Simulation summary

| Compound | Space group | Case | Method | E_form [eV/atom] | observed |
|---|---|---|---|---|---|
| CaThN2 | R-3m | - | HSE06 | -1.46 | - |
| NaHo3Ni4B16 | I-4m2 | - | PBEsol | -0.45 | - |
| Ag3TeCl | R3 | - | r²SCAN+rVV10 | -0.29 | - |
| Cd2PbP2 | P-3m1 | - | r2SCAN | -0.12 | - |
| MgInP8 | P-1 | - | r2SCAN | -0.20 | - |
| Ba2PtHg | Fm-3m | - | r2SCAN | -0.63 | - |
| LiMgSb | P63mc | - | HSE06 | -0.61 | - |
| P8O19 | Pm | - | r²SCAN+rVV10 | -2.12 | - |
| tin selenide | C2/m | - | r2SCAN | -0.44 | SnSe (Pnma): formation enthalpy -83.27 kJ/mol (298 K, Knudsen effusion mass spectrometry) |
| Ti2CSb2 | I4/mmm | - | r²SCAN+rVV10 | -0.14 | - |
| LiCuS | Cmcm | - | r²SCAN+rVV10 | -0.73 | - |
| NaInSe2 | R-3m | - | r2SCAN | -1.01 | - |
| Li3NiH3 | P4/mmm | - | r2SCAN | -0.33 | - |
| Cu2HgS3 | Imm2 | - | r2SCAN | -0.23 | - |
| Sn3O(PO4)F | P3 | - | r2SCAN | -1.80 | - |
| Ba3SnS4 | R3m | - | r2SCAN | -1.96 | - |
| cotunnite-type calcium fluoride | - | - | HSE06 | -4.03 | CaF2 (fluorite, Fm-3m): formation enthalpy -1215 kJ/mol (298 K) |
| Cs2LiAlCl6 | Fm-3m | - | PBEsol | -1.88 | - |
| RbPN2 | Cmce | - | r2SCAN | -0.69 | - |
| BaRu2Ge2 | Fddd | - | r2SCAN | -0.54 | - |
| Li2InSn4 | P4/mbm | - | r2SCAN | -0.16 | - |
| Li15Cu8Si8 | F-43m | - | r2SCAN | -0.26 | - |
| CsSn(CO3)F | Cm | - | r2SCAN | -1.89 | - |
| TlCu3Te3 | P63/m | - | r²SCAN+rVV10 | -0.06 | - |
| Sr2PdH6 | Fm-3m | no spin | r2SCAN | -0.47 | - |
| Li2BeSi | R-3m | - | r2SCAN | -0.17 | - |
| SrTlIn3 | I4mm | - | r2SCAN | -0.33 | - |
| Nb4W5Sn | R-3m | no spin | r2SCAN | 0.01 | - |
| Ta3Ru4Rh2B6 | P1 | - | r2SCAN | -0.57 | - |
| Mg2Pt2SnSb | R3m | - | r2SCAN | -0.76 | - |
| La4Th | I4/mmm | - | r²SCAN+rVV10 | 0.01 | - |
| Ra2Ag2Pb | Immm | - | r²SCAN+rVV10 | -0.35 | - |